Calculated properties

NbSSe (P-3m1, trigonal), 2D sheet, 4 layers by PBE -> DOS near E_F (about ±0.2 eV) 0.870 states/eV per atom
Na2BiNbO6 (R3, rhombohedral), neutral vacant Na site (VNa) (site 1 of 2), 30-atom cell, from the pure elements by LAK (remark: doubtful: it includes the strain energy of another functional's geometry) -> formation enthalpy 5.2 eV
In4NAs3(11-20) (R3m, rhombohedral), 8.1 Å film by PET-OMAD-S (machine-learned potential) -> specific surface energy 0.4 J/m²
TcNi (P4/mmm, tetragonal) by PBE (remark: doubtful: it includes the strain energy of another functional's geometry) -> enthalpy of mixing ΔH_mix with respect to pure Fm-3m technetium and Fm-3m nickel -0.579 meV per atom
Al4B2P5N (P1, triclinic) by PBE -> mean atomic volume 16 A^3/atom
In2Ga3AlSb6 (P1) by PBE -> cell length a 4.496 Å, unit-cell edge length b 7.797 Å, unit-cell edge length c 11.89 Å
α-nickel(II) sulfide, Au replacing Ni (AuNi), 5.56% Au by PBEsol -> cell length a 3.441 Å, unit-cell edge length c 5.111 Å, average distance from the dopant site to its 8 nearest neighbors 2.541 Å, ΔV/V (per-atom volumes) 2.789 %
Hf3SSe5 (Cm, monoclinic) by PBE+D3(BJ) -> calculated minimum direct band gap 0.654 eV
ilmenite sodium niobate by PBEsol -> ΔE_f -2.6 eV/atom; vs experiment: NaNbO3 (orthorhombic perovskite, Pbcm): formation enthalpy -1299 kJ/mol, or -2.692 eV/atom (powder, 298 K, oxide melt solution calorimetry with thermochemical cycle)
Ga3Al2PSb2As2 (Cm) by PBE -> average distance d_avg from As to the 4 nearest atoms 2.507 Å, average distance d_avg from Sb to the 4 nearest atoms 2.652 Å
CsCl-type RbI (Pm-3m) by PBEsol -> ΔE_f -1.6 eV/atom; vs experiment: RbI (cubic, Fm-3m): formation enthalpy -334 kJ/mol (298 K)
ε-gallium telluride (P-6m2, hexagonal), Zn replacing Ga (ZnGa) (site 1 of 2), 1 in 16 by MACE-MPA-0+D3(BJ) (machine-learned potential) -> substitution energy 0.2 eV
hcp Ru (P63/mmc) by PBE -> cell length a 2.722 Å, unit-cell edge length c 4.289 Å, density 12.20 g/cm³, average nearest-neighbour interatomic distance 2.659 Å, min. internuclear distance 2.659 Å; vs experiment: a = 2.71, c = 4.28 Å (hexagonal), density 12.2 g/cm³ (at STP)
lithium hydride(001) (Fm-3m, cubic), 10.1 Å film by r2SCAN (remark: doubtful) -> height difference between the highest and lowest nuclei in the film 7.954 Å, min. internuclear distance 1.948 Å
Ga2Al2NP3 (C2, monoclinic), O replacing N (ON), 1 in 4 by PBE -> cell length a 11.62 Å, unit-cell edge length b 5.282 Å, unit-cell edge length c 5.284 Å, average distance from the dopant site to its 4 nearest neighbors 2.118 Å, ΔV/V (per-atom volumes) 1.154 %
RbMgCl3 (P63/mmc) by PBE -> mean atomic volume 28 A^3/atom
HfZrCN(11-20) (R3m, rhombohedral), 8.1 Å film by PBEsol -> specific surface energy 3.3 J/m²
rock-salt KCl (Fm-3m), (110) surface, 6.8 Å film by HSE06 -> VBM depth below vacuum 6.6 eV; vs experiment: KCl (Fm-3m): ionisation energy 8.72 eV (photoelectric threshold)
S-phase MgCuAl2(001), 10.6 Å film by r2SCAN -> work function Φ 4.2 eV
NaCrSe2 (R-3m, rhombohedral), neutral vacant Na site (VNa), 28-atom cell by PBEsol -> net spin magnetization integrated over the cell 20 Bohr magnetons, largest on-site spin moment 2.785 Bohr magnetons
TiMoCo2Si2 (Pmc21) by PET-OMat-S (machine-learned potential) -> ΔE_f -0.7 eV/atom
MgCd2TeS2 (Cc, monoclinic) by PET-MAD-S 1.6 (machine-learned potential) -> ΔE_f -1.0 eV/atom
NaSn2 (C2/m, monoclinic), Pb replacing Sn (PbSn) (site 2 of 5), 1 in 16 by PBEsol -> substitution energy 0.3 eV
ordered In0.5Ga0.5As (P3m1, trigonal), neutral native As interstitial (As_i), 36-atom cell by PBEsol -> maximum atomic displacement in the host lattice 1.389 Å
Mg3P2 (P-3m1), (11-20) surface, 8.3 Å film by PBE0@PBE -> calculated minimum direct band gap 2.265 eV; vs experiment: bulk Mg3P2 (Ia-3): band gap 1.6 eV (approximate value)
GaAlNP (P3m1), (11-20) surface, 5.3 Å film by rSCAN -> VBM depth below vacuum 5.7 eV
orthorhombic platinum monogermanide(001), 6.1 Å film by PBEsol -> work function Φ 4.7 eV
Ti4CN3 (C2/m), (010) surface, 7.5 Å film by PBEsol -> specific surface energy 3.2 J/m²
ordered Zr0.5Ti0.5Si, thin (100)-oriented layer, about 10 Å thick (on the ordered crystal's own axes), with Nb for the outermost Zr by r2SCAN -> DOS near E_F (about ±0.2 eV) 0.518 states/eV per atom
TiCoNi2Al2 (Amm2, orthorhombic) by EAM (force field) -> mean atomic volume 14 A^3/atom
MgO (Fm-3m), (110) surface, 22.5 Å film by PBE+D3(BJ) -> VBM depth below vacuum 4.7 eV; vs experiment: MgO (Fm-3m): ionisation energy 9.1 eV (UPS)
yttrium tantalate(100) (P21, monoclinic), 10.2 Å film by PBEsol -> VBM depth below vacuum 6.8 eV